Computed values

SnSSe (P-3m1) by PBE+D3(BJ) -> electron effective mass m* 0.32 m0
Cd3Zn2S3Se2 (Cm), +2.25% shear strain between [001] and [010] by GGA-PBEsol -> electron effective mass m* 0.10 m0
KLaHf2Se6 (#123) by BLYP (remark: doubtful: the gap is so narrow that the bands may be inverted) -> electron effective mass m* 0.24 m0
ordered Bi2Se1.5Te1.5 (#6), biaxial ε_∥ = +1.5%, (001) plane by PBE+D3 (remark: doubtful: the k-points may have missed a band edge, or a crossing of bands) -> electron effective mass m* 0.14 m0
ordered Sn0.5Si0.5O2 (#3), +1% uniaxial deformation along [010] by mBJ -> electron effective mass m* 0.66 m0
MgCdZn2O4 (P3m1), +2.25% uniaxial strain along [11-20] by TPSS -> electron effective mass m* 0.16 m0
PbHg4S5 (#44), biaxial ε_∥ = -1%, (100) plane by PBE+D3 -> electron effective mass m* 0.53 m0
GaB5N3P3 (Amm2) by r2SCAN+D3(BJ) -> electron effective mass m* 0.22 m0
ScYAlN3 (#156) by WC (remark: doubtful: the gap is so narrow that the bands may be inverted) -> electron effective mass m* 0.27 m0
CaPbHf2O6 (P4/mmm) by DFT-LDA (remark: doubtful) -> electron effective mass m* 0.47 m0
gallium telluride, 2D slab, in-plane strain: +0.75%, biaxial by WC -> electron effective mass m* 0.28 m0
Cd2TiSnO6 (#146), biaxial ε_∥ = -1%, (0001) plane by LAK -> electron effective mass m* 0.37 m0
ordered Ta0.5Nb0.5VO5 (#6), +2% uniaxial deformation along [010] by GGA-PBE -> electron effective mass m* 2.58 m0
ordered Ba0.5Sr0.5TiO3 (#6), at 1.5 GPa by vdW-DF-C09 -> electron effective mass m* 0.60 m0
GaZnInO4 (#160) by r²SCAN -> electron effective mass m* 0.22 m0 [experiment: GaZnInO4 (R-3m): electron mass = 0.2 m_e (Seebeck coefficient against carrier density)]
ordered Ba0.5Ca0.5SnO3 (#44) by GGA-PBEsol -> electron effective mass m* 0.33 m0
Sn2GeSiO8 (Cmmm) by DFT-LDA -> electron effective mass m* 0.23 m0
PbZnSSe (#156) by GLLB-SC -> electron effective mass m* 0.15 m0
Sc2SrSnO6 (#146) by r²SCAN -> electron effective mass m* 0.55 m0
GeInSb3S7 (P3m1), on the lattice of GeBiSb3S7 by DFT-LDA -> electron effective mass m* 0.23 m0
NaAgBr2 (#156), in the NaAgCl2 lattice by vdW-DF2 -> electron effective mass m* 0.29 m0
CdPbSe2 (#166) by GGA-PBEsol (remark: doubtful: the gap is so narrow that the bands may be inverted) -> electron effective mass m* 0.19 m0
wurtzite ZnSe (P63mc), +3% biaxial strain in the (0001) plane, other dimensions held by WC -> electron effective mass m* 0.07 m0 [experiment: unstrained ZnSe (phase not stated): electron mass = 0.16 m_e (4.2 K, photoluminescence)]
scheelite-type strontium tungstate by rev-vdW-DF2 -> electron effective mass m* 2.69 m0